Compound & Space group & System & Theory & Remark & Result & lab value \\
\hline
Zn2GeSiSb3P & P1 & - & r2SCAN & - & cell volume per atom 25.5 A^3/atom & - \\
AlBNAs & R3m & - & PET-OMAD-S (machine-learned potential) & - & polycrystalline shear modulus in the Voigt-Reuss-Hill approximation 87.67 GPa; polycrystalline Young's modulus (Hill) 219.4 GPa; C11 297.8 GPa; C12 82.60 GPa; C13 63.37 GPa; C33 307.7 GPa & - \\
3R-NbS2 & R3m & +0.5% biaxial strain in the (0001) plane & HSE06+D3(BJ) & - & theoretical Eg 0.00 eV & unstrained NbS2 (phase not stated): band gap 0 eV (a metal, no gap) \\
Na2LiTaS4 & P-42m & +2% uniaxial strain along [100] & TPSSh & - & theoretical lowest direct bandgap 4.147 eV & - \\
trigonal BaSi2 & P-3m1 & -0.75% biaxial strain in the (10-10) plane & r2SCAN+rVV10+SOC & - & electronic density of states near the Fermi level (within about 0.2 eV) 0.312 states/eV per atom; average electron speed at the Fermi level 5.797 10⁵ m/s; energy difference ΔE with respect to the unstrained lattice 0.941 meV atom⁻¹; mean in-plane stress σ∥ (positive = tensile) -0.751 GPa & - \\
L12 Ir3V & - & - & r2SCAN & without LO-TO splitting & highest-frequency Γ mode without LO–TO splitting 183 cm-1 & - \\
RbCs5Cl2Br4 & C2/m & - & PBEsol & - & bulk modulus 13 GPa & - \\
O1-NiO2 & P-3m1 & - & HSE06+D3(BJ) & - & lowest optical phonon frequency at Γ (imaginary shown as negative) 584.0 cm-1 & - \\
HfK2BaSe3S & P1 & - & r2SCAN & without LO-TO splitting & highest-frequency Γ mode without LO–TO splitting 362 cm-1 & - \\
WAlInO6 & P-31c & +3% biaxial strain in the (0001) plane & r2SCAN & - & lowest optical phonon frequency at Γ (imaginary shown as negative) 101.7 cm-1; average ε∞ 4.736; orientationally averaged refractive index in the long-wavelength limit 2.176; ne − no -0.153 & - \\
Sn3FeTi2 & Cmmm & - & SevenNet-0 (machine-learned potential) & not the ground state; without LO-TO splitting & highest-frequency Γ mode without LO–TO splitting 250 cm-1 & - \\
NbSr2O4 & I4/mmm & +2% uniaxial strain along [110] & HSE06 & - & electronic density of states near the Fermi level (within about 0.2 eV) 0.280 states/eV per atom; energy difference ΔE with respect to the unstrained lattice 2.058 meV atom⁻¹; stress along the uniaxial loading direction (positive for tension) 2.299 GPa & - \\
Nb2TaS2Se4 & P3m1 & - & rVV10 & - & cell volume per atom 21.8 A^3/atom & - \\
Al2GaFe3 & P4/mmm & -2.4% biaxial strain in the (001) plane & PBEsol & - & electronic density of states near the Fermi level (within about 0.2 eV) 1.087 states/eV per atom; spin polarization around the Fermi energy -71.50 %; maximum spin magnetic moment on a single atom 0.784 μ_B; energy difference ΔE with respect to the unstrained lattice 10.95 meV atom⁻¹; mean in-plane stress σ∥ (positive = tensile) -6.395 GPa & - \\
antiferrodistortive TiSrO3 & - & +2.4% shear strain between [110] and [001] & rigid-ion Morse (force field) & doubtful: the result may have an error that comes from the set-up or the analysis & lowest optical phonon frequency at Γ (imaginary shown as negative) 160.6 cm-1 & - \\
NiBiIn4 & P4/mmm & - & PBEsol & - & cell volume per atom 24.8 A^3/atom & - \\
Al2In3P5 & I-4m2 & -2% biaxial strain in the (001) plane & HSE06 & - & theoretical lowest direct bandgap 2.105 eV & Al2In3P5 (alloy, P63mc): band gap 2.23 eV (nanostructure, 300 K, photoluminescence) \\
HfTa2Si6 & C222 & - & r2SCAN & - & total EPC strength λ 0.255; electron mean free path (EMFP) at 300 K 17.12 nm & - \\
Al2Cu3Mo & P4/mmm & - & PET-OMat-S (machine-learned potential) & - & cell volume per atom 13.3 A^3/atom & - \\
ZnPd2V & P4/mmm & - & PBEsol & - & C13 151.1 GPa; C33 259.6 GPa; C44 108.8 GPa; Hill-averaged Poisson ratio 0.303; speed of sound (longitudinal, polycrystalline) 5.541 km s⁻¹; isotropic aggregate VS 2.945 km s⁻¹ & - \\
CdGeAs2 & C2 & - & r2SCAN-L & - & electronic density of states near the Fermi level (within about 0.4 eV) 0.201 states/eV per atom & - \\
Cd5S2Se3 & R3m & +1% biaxial strain in the (0001) plane & PET-OMat-S (machine-learned potential) & - & energy difference ΔE with respect to the unstrained lattice 1.527 meV atom⁻¹; mean in-plane stress σ∥ (positive = tensile) 0.839 GPa & - \\
In3Ti5 & Cmmm & - & r2SCAN & - & ΔHf -0.18 eV/atom & - \\
Ga2AlP2Sb & I-4m2 & - & HSEsol & - & theoretical lowest direct bandgap 1.219 eV & - \\
Ga2Si2O7 & C2/m & - & DD-r2SCANH & - & theoretical Eg 7.53 eV & - \\
ScKO2 & P4/nmm & - & PBEsol & - & cell volume per atom 16.3 A^3/atom & - \\
CoRuBaAs2 & I-4m2 & - & r2SCAN+SOC & - & cell volume per atom 20.5 A^3/atom & - \\
Bi2Se2ICl & Cm & - & r2SCAN+D3(BJ) & - & hole conductivity effective mass (directional harmonic mean) 0.934 mₑ; maximum zone-centre vibrational frequency of the computational cell 195.6 cm-1; energy relative to the composition-weighted average of BiSeI and BiSeCl in their P63mc forms 6.720 meV atom⁻¹ & - \\
BiScS & P4/nmm & - & PBEsol & doubtful & lowest optical phonon frequency at Γ (imaginary shown as negative) -93.08 cm-1 & - \\
Co2Mo & Immm & +3% biaxial strain in the (001) plane & r2SCAN & - & cell volume per atom 12.8 A^3/atom & - \\
Zr2C & P-3m1 & - & PET-MAD-S 1.6 (machine-learned potential) & - & ΔHf -0.74 eV/atom & - \\
NbTaTiC3 & P-3m1 & - & MS-B86bl & - & cell volume per atom 10.8 A^3/atom & - \\